Simulation summary

The (11-20) facet of Al2NP [R-3m, #166] (4.7 Å film) was studied in GGA-PBEsol, where its average DOS within approximately ±0.2 eV of the Fermi level equals 0.299 states/eV per atom.
The (11-20) facet of hexagonal MoP (6.4 Å film) was studied in GGA-PBE, where its average DOS within approximately ±0.2 eV of the Fermi level equals 0.751 states/eV per atom.
CrPTi [P-62m, #189] was studied in r²SCAN, where its average DOS within approximately ±0.2 eV of the Fermi level equals 0.505 states/eV per atom.
Within RPBE, β-Sn is found to have an average DOS within approximately ±0.2 eV of the Fermi level of 0.520 states/eV per atom and an average electron speed at the Fermi level of 12.10 10⁵ m/s.
The (001) surface of TaB [Cmcm] (6.3 Å film) was studied in r²SCAN, where its average DOS within approximately ±0.2 eV of the Fermi level equals 0.325 states/eV per atom.
Within GGA-PBE, the (111) facet of L12 MnPt3 [Pm-3m, #221] (8.9 Å film) is found to have an average DOS within approximately ±0.2 eV of the Fermi level of 0.978 states/eV per atom, a spin polarisation near the Fermi level of 6.07 % and a largest local magnetic moment (spin contribution) of 3.868 μ_B.
A sheet of CdI2-type CoO2 (5 layers) was studied in PBE+D3(BJ), where its average DOS within approximately ±0.2 eV of the Fermi level equals 0.777 states/eV per atom, its spin polarisation near the Fermi level equals -72.59 % and its largest local magnetic moment (spin contribution) equals 0.743 μ_B.
The (10-10) surface of Mg5Ge [R32] (7.8 Å film) was studied in GGA-PBEsol, where its average DOS within approximately ±0.2 eV of the Fermi level equals 0.415 states/eV per atom.
Within GGA-PBE, the (110) facet of CoCu2Ti [Pmmm, #47] (4.3 Å film) (remark: doubtful) is found to have an average DOS within approximately ±0.2 eV of the Fermi level of 1.079 states/eV per atom, a spin polarisation near the Fermi level of -38.04 % and a largest local magnetic moment (spin contribution) of 1.146 μ_B.
The (110) facet of Al2CoRu [P4/mmm, #123] (8.2 Å film) was studied in LDA, where its average DOS within approximately ±0.2 eV of the Fermi level equals 0.966 states/eV per atom.
Within PW91, the (001) facet of Pd2Pt [I4/mmm, #139] (5.9 Å film) is found to have an average DOS within approximately ±0.2 eV of the Fermi level of 2.238 states/eV per atom.
Within GGA-PBE, NiFe [P4/mmm] is found to have an average DOS within approximately ±0.2 eV of the Fermi level of 1.071 states/eV per atom, a spin polarisation near the Fermi level of -55.42 % and a largest local magnetic moment (spin contribution) of 2.426 μ_B. Experiment gives NiFe (alloy, Fm-3m) an ordered moment of 2.6 μB (for Fe, neutron diffuse scattering).
A (110) film of AlRh (about 8 Å thick) was studied in GGA-PBEsol, where its average DOS within approximately ±0.2 eV of the Fermi level equals 0.425 states/eV per atom.
Within GGA-PBEsol, the (101) facet of P4Ta [P4/mmm, #123] (5.4 Å film) is found to have an average DOS within approximately ±0.2 eV of the Fermi level of 0.453 states/eV per atom.
Within GGA-PBEsol, the (111) facet of fcc Pd (17.9 Å film) is found to have an average DOS within approximately ±0.2 eV of the Fermi level of 2.207 states/eV per atom.
Within PW91, FeMoSi2 [P21, #4] is found to have an average DOS within approximately ±0.2 eV of the Fermi level of 0.755 states/eV per atom, a spin polarisation near the Fermi level of -1.15 % and a largest local magnetic moment (spin contribution) of 0.707 μ_B.